First-principles data

Ag2GaBSe4 in I-4 was studied in HSE, where its theoretical least direct gap equals 1.94 eV, its theoretical band gap with spin-orbit coupling equals 1.88 eV, its density equals 5.76 g/cm³ and its energy above competing phases equals 25 meV/atom. Within r2SCANh, V<sub>2</sub>HfO<sub>6</sub> in C2/m is found to have a theoretical least direct gap of 2.25 eV, a theoretical band gap with spin-orbit coupling of 2.20 eV, a density of 5.14 g/cm³ and an energy above competing phases of 41 meV/atom. Gd2O3 in Ia-3 was studied in HSE, where its theoretical least direct gap equals 5.18 eV and its theoretical band gap with spin-orbit coupling equals 5.12 eV. Measurements on it find a band gap of 5.3 eV (bixbyite). Measurements on Gd2O3 (C2/m) find an optical gap of 5.1 eV (roughly, at an unstated temperature, by electron energy-loss spectroscopy, on a thinned polycrystal). tetragonal Ag₂BeGeSe₄ in I-4 was studied in HSE, where its theoretical least direct gap equals 1.73 eV and its theoretical band gap with spin-orbit coupling equals 1.67 eV.